AuAlO2 [Pna21]; MACE-MPA-0 (machine-learned potential) (remark: without LO-TO splitting); highest phonon wavenumber at q = 0 (without LO–TO splitting): 784 cm⁻¹
alpha-As2Te3 [C2/m]; PET-MAD-S 1.6+D3(BJ) (machine-learned potential) (remark: without LO-TO splitting); highest phonon wavenumber at q = 0 (without LO–TO splitting): 200 cm⁻¹ [lab value: highest zone-centre phonon = 200 cm⁻¹ (alpha, monoclinic, powder, 300 K, Raman spectroscopy)]
orthorhombic ScSbO4 [Cmmm], +0.8% uniaxial strain parallel to [010]; DFT (PBEsol) (remark: without LO-TO splitting); highest phonon wavenumber at q = 0 (without LO–TO splitting): 752 cm⁻¹
tetragonal LiPdAu6 [I4/mmm]; DFT (PBEsol) (remark: without LO-TO splitting); highest phonon wavenumber at q = 0 (without LO–TO splitting): 353 cm⁻¹